First-principles data

* silver metagermanate (Ag2GeO3) (space group P212121): r2SCAN+rVV10 calculated band gap Eg 0.39 eV; vs experiment: Ag2GeO3 (phase not stated): band gap 1.8 eV
* SrBi2O6 (space group P-31m): G0W0 with spin-orbit coupling calculated band gap Eg 3.15 eV; vs experiment: optical gap 2.0 eV (diffuse reflectance)
* scheelite-type BaMoO4 (space group I41/a): r²SCAN calculated band gap Eg 4.51 eV; vs experiment: optical gap 4.43 eV (at an unstated temperature, by optical absorption, on a single crystal)
* Cd2SbAs2Cl (space group C2/c): r2SCAN+rVV10 calculated band gap Eg 1.36 eV